Formula & Symmetry & Case & Theory & Remark & Result & experimental value \\
\hline
In₃Co₄Mg & P4/mmm, no. 123 & - & PBEsol & - & E_f 0.07 eV per atom & - \\
rutile SnO2 & P42/mnm & - & r2SCAN & - & a-axis length 4.766 angstrom; c-axis lattice parameter 3.208 angstrom; D_calc 6.869 g/cm^3; mean nearest-neighbour (NN) spacing 2.062 angstrom & a = 4.72, c = 3.17 Å, density 7 g/cm³ (288 to 298 K) \\
Mo₂W₂S₅Te₃ & P3m1, no. 156 & -2.4% strain applied along the [112̄0] axis & BEEF-vdW & - & volume 21.4 Å³/atom & - \\
Cd₂Ag₄SiGeS₈ & Pm, no. 6 & +2% biaxial (001) strain at constant perpendicular cell length & r2SCAN & - & electron effective mass m* 0.19 mₑ & - \\
Be₄KAs₂P & C2/m, no. 12 & - & PBEsol & doubtful: it relaxed to a cell whose proportions differ from the given one's by over 8% & E_f -0.25 eV per atom & - \\
HgNb₃Ta₂ & Cmmm, no. 65 & - & PBEsol+DMFT & - & maximum PM-phase persistent d-shell moment 0.149 μ_B; largest instantaneous d-electron local moment 1.771 μ_B; quasiparticle mass enhancement 1.078 & - \\
CS₁₄ & R3̄m, no. 166 & under biaxial strain of +1.5% in the (0001) plane & r2SCAN & - & electron effective mass m* 0.71 mₑ & - \\
Ta2ReS6 & Cm & - & vdW-DF3-opt2 & - & E_f -1.13 eV per atom & - \\
Ge₂ZrTiO₆ & Pm, no. 6 & - & MS1 & - & E_f -2.42 eV per atom & - \\
Sn₂Y & I4₁/amd, no. 141 & - & PET-OMat-S (machine-learned potential) & without LO-TO splitting & highest phonon wavenumber at q = 0 (without LO–TO splitting) 159 1/cm & - \\
FeAlAg₂Cl₆I₂ & P1, no. 1 & non-spin-polarized & r2SCAN & - & calculated band gap Eg 0.00 eV & - \\
NiCo₃Ru₂ & Pm, no. 6 & under 4.5 GPa pressure & PBEsol & - & DOS near EF (about ±0.4 eV) 1.277 states/eV per atom; spin polarization P close to the Fermi level -10.25 %; largest atomic spin magnetic moment 1.584 μ_B & - \\
Sn₂Al₂AgLiSe₈ & Imm2, no. 44 & - & HSE06 & - & calculated band gap Eg 0.88 eV & - \\
Sn₃Si₃C₄Ge₂ & P3m1, no. 156 & - & PBEsol & - & DOS near EF (about ±0.4 eV) 0.137 states/eV per atom & - \\
Pd₂Ge & P4/nmm, no. 129 & - & PBEsol & - & transverse wave speed cT in a polycrystalline solid 1.950 km/s; θD from the mean sound velocity 265.3 K & - \\
Ni₂PdRuB₂ & Fmm2, no. 42 & -2.4% biaxial (010) strain at constant perpendicular cell length & r2SCAN & doubtful: the average over energy may be far from the value at the Fermi level itself, and can even change the other way & DOS near EF (about ±0.2 eV) 0.417 states/eV per atom & - \\
MnSO₄ & Cmcm, no. 63 & +3% shear, axes [010] and [100] & r2SCAN & - & magnetization M 0.83 Bohr magnetons per atom & - \\
VBiCl₆ & R3̄, no. 148 & -1% strain applied along the [0001] axis & HSEsol & - & magnetization M 0.25 Bohr magnetons per atom & - \\
Sn₂Ge₅Si & Pmm2, no. 25 & - & PET-OMat-S (machine-learned potential) & - & volume 26.4 Å³/atom & - \\
AgNiMg₂ & Fm3̄m, no. 225 & - & HSE12s & - & calculated band gap Eg 0.00 eV & - \\
L21 AlCu₂Ti & - & under biaxial strain of -1.2% in the (111) plane & EAM (force field) & - & volume 14.2 Å³/atom & unstrained AlCu2Ti (Fm-3m): volume 13.66 Å³/atom (diffraction) \\
Ti₂TaPb₃O₉ & P3̄m1, no. 164 & - & MACE-MPA-0 (machine-learned potential) & without LO-TO splitting & highest phonon wavenumber at q = 0 (without LO–TO splitting) 682 1/cm & - \\
Sb₂MoO₆ & Aea2, no. 41 & - & HSE06 & - & calculated band gap Eg 2.82 eV & - \\
TiHfO₄ & P4̄2₁m, no. 113 & under biaxial strain of +0.5% in the (001) plane & r2SCAN & doubtful & electron effective mass m* 3.61 mₑ & - \\
Hf₂Ti₂O₇ & C2/m, no. 12 & in the unit cell of Lu₂Hf₂O₇ & r2SCAN & - & largest atomic spin magnetic moment 0.908 μ_B; median energy of optical transitions 7.407 eV & - \\
CSn₄ & I4₁/amd, no. 141 & - & PET-OMAD-S (machine-learned potential) & - & volume 26.0 Å³/atom & - \\
layered perovskite VSr₂O₄ & - & under biaxial strain of -1.5% in the (001) plane & HSE06 & - & largest atomic spin magnetic moment 1.034 μ_B & - \\
CuPd₅Ti₂ & I4/mmm, no. 139 & - & MACE-MPA-0 (machine-learned potential) & - & elastic tensor component C44 86.02 GPa; VRH Poisson's ratio 0.302; longitudinal acoustic velocity (polycrystalline average) 5.431 km/s; transverse wave speed cT in a polycrystalline solid 2.891 km/s; θD from the mean sound velocity 392.0 K & - \\
TiNi2Al5 & Cm & - & SevenNet-l3i5 (machine-learned potential) & - & E_f -0.41 eV per atom & - \\
MnLiPO & Pmma, no. 51 & - & BEEF-vdW & - & largest atomic spin magnetic moment 2.704 μ_B & - \\
NiUBa₂O₆ & Fm3̄m, no. 225 & - & CHGNet 0.3.0 (machine-learned potential) & - & longitudinal acoustic velocity (polycrystalline average) 4.765 km/s; transverse wave speed cT in a polycrystalline solid 2.385 km/s; θD from the mean sound velocity 323.8 K & - \\
CuPtCa₃ & P2₁/m, no. 11 & - & v2-sregTM & - & calculated band gap Eg 0.00 eV & - \\